Task: estimate the r2SCAN+SOC result for Mg substituting for Nb in Nb2C [P-3m1] (1 in 18) (remark: doubtful: it includes the strain energy of another functional's geometry).
Answer: substitution energy E_sub 1.83 eV

Task: estimate the r2SCAN result for the (010) surface of FePd5 [Cmmm] (5.7 Å film).
Answer: magnetic moment 0.91 Bohr magnetons per atom

Q: What does PBE0 give for Ga6AsP4Sb [P1, #1]?
A: The calculated E_gap is 1.82 eV.

Q: What does r2SCAN+SOC give for UGe3 [Pm-3m, #221]?
A: The volume per atom is 18.4 Å³ per atom.
Measurements on it find a volume of 18.60 Å³/atom (diffraction).

Task: estimate the r2SCAN result for the V_O^× defect (next to 2 Cr and 1 Zr) in ZrTaCr2O8 [Cmmm, #65] (24-atom cell).
Answer: average nearest-neighbor outward relaxation at the defect site 0.303 Å and maximum displacement of a host atom from its unrelaxed position 0.486 Å

Q: What does HSEsol give for the (110) surface of AgZn4 [C2/m] (10.5 Å film) (remark: doubtful: it includes the strain energy of another functional's geometry)?
A: The E_surf is 0.94 J m⁻².

Task: estimate the r2SCAN result for the V_Cu^× defect in CuZn2Al [I4/mmm, #139] (36-atom cell).
Answer: D(E) averaged from about 0.4 eV below to about 0.4 eV above E_F 0.308 states/eV per atom

Q: What does PET-OMat-S (machine-learned potential) give for D019 WIr3 [P63/mmc]?
A: The volume per atom is 14.7 Å³ per atom.
Measurements on it find a volume of 14.35 Å³/atom (diffraction).